Calculated properties

## Zr₂GeO₆ in P-3m1, No. 164
rigid-ion Morse (force field) results
G_Hill: 116.1 GPa
Young's modulus (Voigt–Reuss–Hill average): 307.4 GPa
elastic tensor component C11: 416.2 GPa
elastic tensor component C12: 196.9 GPa
elastic tensor component C13: 239.4 GPa
elastic tensor component C33: 432.0 GPa

## AlInO₃ in R-3c, No. 167
MACE-MPA-0 (machine-learned potential) results
G_Hill: 49.84 GPa
Young's modulus (Voigt–Reuss–Hill average): 136.6 GPa
elastic tensor component C11: 288.2 GPa
elastic tensor component C12: 233.2 GPa
elastic tensor component C13: 80.22 GPa
elastic tensor component C33: 262.4 GPa

## ZnMgO₂ in P3m1, No. 156
MACE-MPA-0 (machine-learned potential) results
G_Hill: 43.37 GPa
Young's modulus (Voigt–Reuss–Hill average): 116.7 GPa
energy relative to the Pmn21 phase: 0.27 meV/atom

## PdCoFe in I4mm, No. 107
EAM (force field) results
G_Hill: 44.83 GPa
Young's modulus (Voigt–Reuss–Hill average): 123.3 GPa
elastic tensor component C11: 257.7 GPa
elastic tensor component C12: 113.0 GPa
elastic tensor component C13: 160.5 GPa
elastic tensor component C33: 159.1 GPa

## SnAg₂MgSe₄ in C2/m, No. 12
PET-OMAD-S (machine-learned potential) results
G_Hill: 24.16 GPa
Young's modulus (Voigt–Reuss–Hill average): 64.82 GPa
VRH Poisson's ratio: 0.342
speed of sound (longitudinal, polycrystalline): 3.894 km/s
transverse acoustic velocity vT in polycrystalline form: 1.910 km/s
elastic Debye temperature θD: 231.0 K

## Cd₂SeTe in R3m, No. 160
DFT (PBE) results
G_Hill: 13.75 GPa
Young's modulus (Voigt–Reuss–Hill average): 36.95 GPa
energy relative to the P3m1 phase: -2.02 meV/atom

## Mn₂CaSe₄ in Fd-3m, No. 227
MACE-MPA-0 (machine-learned potential) results
G_Hill: 6.21 GPa
Young's modulus (Voigt–Reuss–Hill average): 18.01 GPa
elastic tensor component C11: 60.75 GPa
elastic tensor component C12: 59.10 GPa
elastic tensor component C44: 16.95 GPa

## Pt₈CoFe₃ in P2/m, No. 10
EAM (force field) results
remark: not the ground state
G_Hill: 73.52 GPa
Young's modulus (Voigt–Reuss–Hill average): 201.5 GPa

## Sn in Pm-3m, No. 221
DFT (PBEsol) results
G_Hill: 13.81 GPa
Young's modulus (Voigt–Reuss–Hill average): 38.25 GPa
elastic tensor component C11: 130.3 GPa
elastic tensor component C12: 18.20 GPa
elastic tensor component C44: 2.34 GPa
VRH Poisson's ratio: 0.385
experimental value: Sn (I41/amd): shear modulus = 17.2 GPa, Young's modulus = 44.3 GPa (tensile); Sn (beta (white tin), I41/amd): Poisson's ratio = 0.33

## TaRuRhAl in P4mm
PET-OMat-S (machine-learned potential) results
G_Hill: 71.56 GPa
Young's modulus (Voigt–Reuss–Hill average): 192.8 GPa
elastic tensor component C11: 285.0 GPa
elastic tensor component C12: 148.8 GPa
elastic tensor component C13: 189.1 GPa
elastic tensor component C33: 266.2 GPa

## HfNF in F-43m, No. 216
PET-MAD-S 1.6 (machine-learned potential) results
G_Hill: 75.17 GPa
Young's modulus (Voigt–Reuss–Hill average): 203.2 GPa
elastic tensor component C11: 468.9 GPa
elastic tensor component C12: 108.1 GPa
elastic tensor component C44: 37.93 GPa
VRH Poisson's ratio: 0.352

## ZnCdTe₂ in R3m, No. 160
bond-order (force field) results
G_Hill: 18.94 GPa
Young's modulus (Voigt–Reuss–Hill average): 49.86 GPa
energy relative to the P3m1 phase: -0.49 meV/atom
VRH Poisson's ratio: 0.316
speed of sound (longitudinal, polycrystalline): 3.468 km/s
transverse acoustic velocity vT in polycrystalline form: 1.797 km/s

## MoW₃Ge₂Si₆ in C2/m, No. 12
PET-OMat-S (machine-learned potential) results
G_Hill: 148.7 GPa
Young's modulus (Voigt–Reuss–Hill average): 357.6 GPa
VRH Poisson's ratio: 0.202
speed of sound (longitudinal, polycrystalline): 6.492 km/s
transverse acoustic velocity vT in polycrystalline form: 3.967 km/s
elastic Debye temperature θD: 540.1 K

## GeS in R3m
DFT-LDA results
G_Hill: 42.14 GPa
Young's modulus (Voigt–Reuss–Hill average): 101.8 GPa
elastic tensor component C11: 135.9 GPa
elastic tensor component C12: 30.66 GPa
elastic tensor component C13: 37.04 GPa
elastic tensor component C33: 67.32 GPa

## MnGeSeTe in R3m, No. 160
MACE-MPA-0 (machine-learned potential) results
remark: not the ground state
G_Hill: 17.31 GPa
Young's modulus (Voigt–Reuss–Hill average): 45.82 GPa
elastic tensor component C11: 79.01 GPa
elastic tensor component C12: 35.48 GPa
elastic tensor component C13: 27.86 GPa
elastic tensor component C33: 56.99 GPa

## CuScOTe in Pmm2, No. 25
DFT (PBEsol) results
remark: doubtful
G_Hill: 39.54 GPa
Young's modulus (Voigt–Reuss–Hill average): 102.1 GPa
VRH Poisson's ratio: 0.291
speed of sound (longitudinal, polycrystalline): 4.761 km/s
transverse acoustic velocity vT in polycrystalline form: 2.586 km/s
elastic Debye temperature θD: 329.6 K

## TiSiO₄ in P-42₁m, No. 113
SevenNet-0 (machine-learned potential) results
G_Hill: 133.0 GPa
Young's modulus (Voigt–Reuss–Hill average): 337.6 GPa
elastic tensor component C11: 317.1 GPa
elastic tensor component C12: 173.5 GPa
elastic tensor component C13: 180.5 GPa
elastic tensor component C33: 560.5 GPa

## RbBiRu2O6 in P4/mmm
MACE-MPA-0 (machine-learned potential) results
G_Hill: 58.53 GPa
Young's modulus (Voigt–Reuss–Hill average): 156.6 GPa
elastic tensor component C11: 206.2 GPa
elastic tensor component C12: 110.4 GPa
elastic tensor component C13: 136.4 GPa
elastic tensor component C33: 311.1 GPa

## AlScBi₂O₆ in P-6m2, No. 187
SevenNet-0 (machine-learned potential) results
G_Hill: 39.67 GPa
Young's modulus (Voigt–Reuss–Hill average): 109.4 GPa
elastic tensor component C11: 181.0 GPa
elastic tensor component C12: 141.6 GPa
elastic tensor component C13: 123.7 GPa
elastic tensor component C33: 217.0 GPa

## Ga6AlP3As4 in R3m
GFN1-xTB (tight binding) results
G_Hill: 33.45 GPa
Young's modulus (Voigt–Reuss–Hill average): 85.18 GPa
elastic tensor component C11: 113.3 GPa
elastic tensor component C12: 40.86 GPa
elastic tensor component C13: 33.97 GPa
elastic tensor component C33: 119.5 GPa

## Co3Cu4 in R-3m
MEAM (force field) results
G_Hill: 63.41 GPa
Young's modulus (Voigt–Reuss–Hill average): 170.9 GPa
elastic tensor component C11: 289.7 GPa
elastic tensor component C12: 139.6 GPa
elastic tensor component C13: 135.8 GPa
elastic tensor component C33: 278.4 GPa

## AlGa₂In₂Sb₅ in Imm2, No. 44
PBE+D3(BJ) results
G_Hill: 25.07 GPa
Young's modulus (Voigt–Reuss–Hill average): 63.61 GPa
VRH Poisson's ratio: 0.269
empirically predicted hardness HV: 3.786 GPa
speed of sound (longitudinal, polycrystalline): 3.878 km/s
transverse acoustic velocity vT in polycrystalline form: 2.181 km/s

## zinc-blende GaN
DFT (PBEsol) results
G_Hill: 106.9 GPa
Young's modulus (Voigt–Reuss–Hill average): 269.7 GPa
elastic tensor component C11: 271.1 GPa
elastic tensor component C12: 146.8 GPa
elastic tensor component C44: 153.8 GPa
experimental value: C11 = 285 GPa (4.7 K, picosecond acoustics); GaN (F-43m): Young's modulus = 293 GPa (film, Berkovich nanoindentation), C12 = 149 GPa (film, 515 nm, 295 K, surface Brillouin scattering), C44 = 157.7 GPa (film, 515 nm, 295 K, surface Brillouin scattering); GaN (wurtzite, P63mc): shear modulus = 121 GPa (single crystal, indentation)

## SnHfSSe₃ in P3m1, No. 156
PBE+D3(BJ) results
G_Hill: 22.22 GPa
Young's modulus (Voigt–Reuss–Hill average): 55.19 GPa
elastic tensor component C11: 118.8 GPa
elastic tensor component C12: 27.07 GPa
elastic tensor component C13: 10.82 GPa